lithium oxide [No. 225] by SCAN -> volume 8 Å³/atom; vs experiment: volume = 8.19 Å³/atom (diffraction)
lawrencite (ferrous chloride) by PBEsol -> volume 21 Å³/atom; vs experiment: volume = 21.91 Å³/atom (diffraction)